Calculated properties

rev-vdW-DF2 run on Tl2WCl4Br2 (C2/m, #12) (remark: doubtful: it includes the strain energy of another functional's geometry) finished: enthalpy of formation = -0.98 eV atom⁻¹
LDA run on hexagonal YGaO3 (P63cm), P substituting for O (site 3 of 4), 1 in 18 finished: M_tot per cell = 1.003 Bohr magnetons, maximum atom-resolved spin moment = 0.237 Bohr magnetons
PET-OMat-S (machine-learned potential) run on ordered Hf0.5Ti1.5N2Se (Cm, #8) finished: volume = 13.6 Å³/atom
HSE06 run on Rb2Cu2ZrS4 (C2/m), (010) surface, 3.8 Å film finished: VBM depth below vacuum = 4.61 eV
BEEF-vdW run on Fr2Pd3Te4 (Fmmm, #69), Fr-site Ba, 1 of 8 replaced (remark: doubtful: it includes the strain energy of another functional's geometry) finished: substitution energy = -0.34 eV
HSE06 run on Ba2HgAsBi (Cc, #9), neutral As-site vacancy, 30-atom supercell, elemental reference states (remark: doubtful: it includes the strain energy of another functional's geometry) finished: E_form = 1.68 eV
HSEsol+SOC run on HfZrMoIr (F-43m, #216), (110) surface plane, thickness t = 11.5 Å finished: work function = 4.25 eV
r2SCAN run on TaNb14Rh (P4/mmm, #123), neutral Ta-on-Nb antisite defect (site 4 of 5), 32-atom supercell, elemental reference states finished: E_form = 0.10 eV
r2SCAN run on LaRh2Si2 (I4/mmm), (100) surface, 6.1 Å film finished: average DOS within approximately ±0.2 eV of the Fermi level = 0.698 states/eV per atom
LDA run on 2H-MoTe2 (P63/mmc), V substituting for Mo, 1 in 8 (remark: doubtful: the moment doesn't fit the electron count, so bands are partly filled on this k-mesh) finished: calculated largest energy gap near the Fermi level = 0.545 eV, calculated E_LUMO − E_HOMO = 0.000 eV; vs experimental value: undoped MoTe2 (2H, P63/mmc): band gap = 1.0 eV
r2SCAN run on AlBiO4 (Cmmm, #65), (100) surface plane, thickness t = 13.0 Å finished: calculated energy gap = 0.00 eV
TASK run on RuIr3 (P-6m2) finished: average DOS within approximately ±0.4 eV of the Fermi level = 0.966 states/eV per atom
r²SCAN+D3(BJ) run on NaLi2AsO4 (Pmn21), N substituting for O (site 2 of 3), 1 in 16 (remark: doubtful) finished: calculated largest energy gap near the Fermi level = 2.295 eV
r²SCAN+rVV10 run on orthorhombic perovskite ScAlO3, Al-site As, 1 of 8 replaced finished: calculated largest energy gap near the Fermi level = 2.902 eV, calculated E_LUMO − E_HOMO = 2.902 eV
HSE06 run on ZrS2, S-site N in a sheet, 1 of 24 replaced (remark: doubtful) finished: work function = 7.03 eV
LDA run on Ca3Pt2In3 (P31m), Pd substituting for Pt, 1 in 6 (remark: doubtful: it includes the strain energy of another functional's geometry) finished: substitution energy = 0.34 eV
BLYP run on Sc5Ni2Sn (Fmmm, #69), Ni-site Co, 1 of 8 replaced finished: average DOS within approximately ±0.4 eV of the Fermi level = 1.179 states/eV per atom
r²SCAN+D4 run on Sr2CdTeO6 (C2/m, #12), (010) surface plane, thickness t = 5.7 Å finished: VBM depth below vacuum = 5.99 eV
mBEEF run on ordered W0.5Mo0.5SSe (Pmn2_1, #31), W-site Sc, 1 of 4 replaced (remark: doubtful: the moment doesn't fit the electron count, so bands are partly filled on this k-mesh) finished: M_tot per cell = 2.078 Bohr magnetons, maximum atom-resolved spin moment = 0.410 Bohr magnetons
SOGGA run on NaScP2S6 (Fdd2, #43), S-site Bi (site 2 of 3), 1 of 24 replaced finished: M_tot per cell = 1 Bohr magnetons, maximum atom-resolved spin moment = 0.355 Bohr magnetons
LAK run on Ta2CrRu (Fm-3m, #225), neutral Ru-on-Ta antisite defect, 32-atom supercell, elemental reference states (remark: doubtful: it includes the strain energy of another functional's geometry) finished: E_form = 1.59 eV
B1WC run on Mg4TiSiO8 (C2/m, #12), neutral Mg-site vacancy (6-fold site), 28 atoms per supercell finished: calculated largest energy gap near the Fermi level = 2.113 eV, calculated E_LUMO − E_HOMO = 0.886 eV, M_tot per cell = 2 Bohr magnetons, maximum atom-resolved spin moment = 0.518 Bohr magnetons
PBEsol run on TaPt5 (C2/m), (010) surface, 7.8 Å film finished: calculated energy gap = 0.00 eV
r2SCAN run on perovskite CaTiO3 (Pnma, #62), (001) surface plane, thickness t = 8.0 Å finished: CBM depth below vacuum = 3.72 eV